Computed values

rock-salt LiCl, P = 12 GPa by r2SCAN → volume 13.4 Å^3/atom [experimental value: LiCl (Fm-3m) at ambient pressure: volume = 17.00 Å³/atom (diffraction)]